Simulation summary

| Compound | Symmetry | System | Method | Remark | Result | experiment |
|---|---|---|---|---|---|---|
| SrMg2Bi2 | P-3m1 | (11-20) surface, 7.2 Å film | PBEsol | - | ionization energy 4.2 eV | - |
| CdZnSe2(11-20) surface | R3m | slab thickness = 4.1 Å | LDA | - | calculated VBM–CBM gap 2.0 eV | bulk CdZnSe2 (alloy, F-43m): band gap = 2.1 eV (experimental value quoted from Adachi's 2009 compilation) |
| TaW6(001) surface | C2/m | slab thickness = 21.1 Å | PBEsol | - | work function φ 4.2 eV | - |
| RuNiGe2(010) surface | Pmn2_1 | slab thickness = 5.6 Å | PBEsol | - | work function φ 4.7 eV | - |
| Ge4SeS3 | - | sheet | optB86b-vdW | - | ionization energy 4.6 eV | - |
| CdZnSSe | Cm | Tl substituting for Cd (next to 4 Se), under +1.5% of biaxial strain in the (11-20) plane (on the ordered crystal's own axes), 12.5% Tl | LDA | doubtful | cell spin magnetic moment 0.476 μ_B; max. atomic spin moment m_s 0.088 μ_B | - |
| half-Heusler NiMnSb | - | Cu_Ni, dopant: Cu, 25% | r2SCAN | - | mean density of states in a window of roughly ±0.4 eV centred on E_F 0.214 states/eV per atom; cell spin magnetic moment 17.05 μ_B; max. atomic spin moment m_s 4.003 μ_B | - |
| Bi4AsSe4Br | C2/m | - | HSE06 | doubtful: the step to a band edge, which was taken from another method's bands, may not hold here | calculated VBM–CBM gap 0.0 eV | - |
| Pt3Al | I4/mcm | Sn_Al, 1/8 substitution | r2SCAN | doubtful: it includes the strain energy of another functional's geometry | substitution energy 1.6 eV | - |
| SbBN2 | P3m1 | S_N (site 4 of 4), 1/16 substitution | LDA | doubtful | mean density of states in a window of roughly ±0.4 eV centred on E_F 0.132 states/eV per atom | - |
| HfSnS4 | Imma | neutral Hf_Sn, 24 atoms/cell | RPBE | - | calculated maximum bandgap in the neighbourhood of the Fermi energy 0.298 eV; calculated occupied-unoccupied gap 0.298 eV | - |
| VIr3(100) surface | I4/mmm | slab thickness = 3.8 Å | optB88-vdW | doubtful: it includes the strain energy of another functional's geometry | surface energy σ 3.5 J/m2 | - |
| elemental silicon-I(001) surface | - | 10.9 Å layer with hydrogen surface passivation | PW91 | - | ionization energy 5.1 eV | - |
| silver orthothiophosphate(100) surface | Pmn2_1 | slab thickness = 15.1 Å | r2SCAN | - | mean nearest-neighbour distance 2.219 Å; film thickness t from the outermost nuclear positions 14.92 Å; closest atom–atom distance 2.015 Å | - |
| beta-trisilicon tetranitride(0001) surface | - | slab thickness = 7.3 Å | PW91 | - | calculated lowest direct bandgap 1.964 eV | bulk Si3N4 (Fd-3m): band gap = 5.05 eV |
| AlB2-type chromium diboride | - | neutral V_Cr, 24 atoms/cell | r2SCAN | - | mean density of states in a window of roughly ±0.4 eV centred on E_F 0.458 states/eV per atom; spin polarization P close to the Fermi level 9.02 %; cell spin magnetic moment 3.551 μ_B; max. atomic spin moment m_s 2.109 μ_B | - |
| CdSbGaS4 | C2 | - | PBE | - | cell volume per atom 26 A^3/atom | - |
| dihafnium sulfide(10-10) surface | P6_3/mmc | slab thickness = 11.7 Å | PBE | - | mean nearest-neighbour distance 2.590 Å; film thickness t from the outermost nuclear positions 10.54 Å; closest atom–atom distance 2.529 Å | - |
| GaAlAsSb | Pmm2 | Se substituting for Sb, 25% Se | r2SCAN | - | calculated occupied-unoccupied gap 0.000 eV | - |
| AlIn2GaN4 | P-42m | - | PBEsol | - | calculated VBM–CBM gap 0.8 eV | - |
| ScIn3O6 | R3 | - | PBEsol | - | direction-averaged optical dielectric constant 4.832; directionally averaged long-wavelength refractive index 2.198; n_e − n_o -0.069 | - |
| TiMoN2 | P-6m2 | - | RPBE | - | formation enthalpy -1.0 eV/atom | - |
| PtAu(11-20) surface | P-6m2 | slab thickness = 7.0 Å | r2SCAN | doubtful | mean density of states in a window of roughly ±0.2 eV centred on E_F 0.647 states/eV per atom | - |
| TlGaSeTe | P-6m2 | As_Te, 1/8 substitution | PET-OMat-S+D3(BJ) (machine-learned potential) | - | substitution energy 0.9 eV | - |
| ZrTa3C4 | Pm-3m | - | PBE | - | mean density of states in a window of roughly ±0.4 eV centred on E_F 0.297 states/eV per atom | - |
| BGaAlSb3(11-20) surface | P3m1 | slab thickness = 4.1 Å | PBEsol | - | EA 3.9 eV | - |
| α-cristobalite GeO2 | P41212 | (001) surface, 7.2 Å film | LDA | - | EA 6.1 eV | - |
| CuPt-ordered GaAlAs2 | R3m | (11-20) surface, 16.0 Å film | BLYP | - | calculated VBM–CBM gap 1.1 eV | - |
| LiInW2O6 | Fm-3m | - | LDA | - | cell volume per atom 12 A^3/atom | - |
| Rb2ClI | P4/mmm | - | PBEsol | - | unit-cell edge length a 4.124 Å; length of lattice vector c 8.272 Å | - |
| CdGePAs(11-20) surface | R3m | slab thickness = 6.1 Å | MACE-MPA-0 (machine-learned potential) | - | surface energy σ 0.2 J/m2 | - |
| CdZn4Se5 | Cm | neutral V_Se (site 3 of 5), 30 atoms/cell | PBEsol | - | mean outward relaxation of the nearest neighbours around the defect -0.281 Å; largest displacement of a host atom 0.650 Å | - |